| Formula | Symmetry | experimental value | Method | Result |
|---|---|---|---|---|
| Pt12Sr2Ge7 | P-6 | - | r²SCAN | 5d orbital population per Pt atom (occupied states) 9.1; centroid of the occupied Pt 5d PDOS (EF = 0) -3.71 eV; 4s orbital population per Ge atom (occupied states) 1.5; centroid of the occupied Ge 4s PDOS (EF = 0) -9.63 eV; 4p orbital population per Ge atom (occupied states) 2.9; centroid of the occupied Ge 4p PDOS (EF = 0) -4.61 eV |
| Al2SrBa2As4 | C2/m | - | r²SCAN+rVV10 | linear pressure coefficient of Eg -48.9 meV/GPa; calculated hydrostatic deformation potential of the gap (dE_g/dlnV) 2.09 eV; calculated change in the smallest direct energy gap per unit volumetric strain 1.96 eV; B 42.7 GPa |
| Al3CuLa | I4mm | - | r²SCAN | 5d orbital population per La atom (occupied states) 2.4; centroid of the occupied La 5d PDOS (EF = 0) -2.07 eV; 4f orbital population per La atom (occupied states) 0.1; centroid of the occupied La 4f PDOS (EF = 0) -1.65 eV; 3d orbital population per Cu atom (occupied states) 9.7; centroid of the occupied Cu 3d PDOS (EF = 0) -3.56 eV |
| Li2O2 (lithium peroxide) | P42/mnm | Li2O2 (P63/mmc): volume 8.47 Å³/atom (diffraction) | r²SCAN | volume 9.6 Å³/atom |
| Rh10BP4 | R-3m | - | r²SCAN | Rh 4d partial density of states at the Fermi level per eV per Rh atom 0.46; B 2p partial density of states at the Fermi level per eV per B atom 0.14; P 3p partial density of states at the Fermi level per eV per P atom 0.14 |
| NbCrS4 | P2/m | - | r²SCAN + SOC | magnetocrystalline anisotropy energy per unit volume 0.048 MJ/m³; magnetocrystalline anisotropy (MCA) 0.036 meV per magnetic atom |
| Al3RuMg2 | P63/mmc | - | r²SCAN | reflectivity (450 nm) 53 %; reflectivity (550 nm) 55 %; reflectivity (633 nm) 56 %; reflectivity (650 nm) 56 % |
| SrSb2Te4 | Cmcm | - | r²SCAN+rVV10 | Bader volume averaged over Sr sites 21.2 Å³; Bader volume averaged over Sb sites 25.1 Å³; Bader volume averaged over Te sites 41.7 Å³ |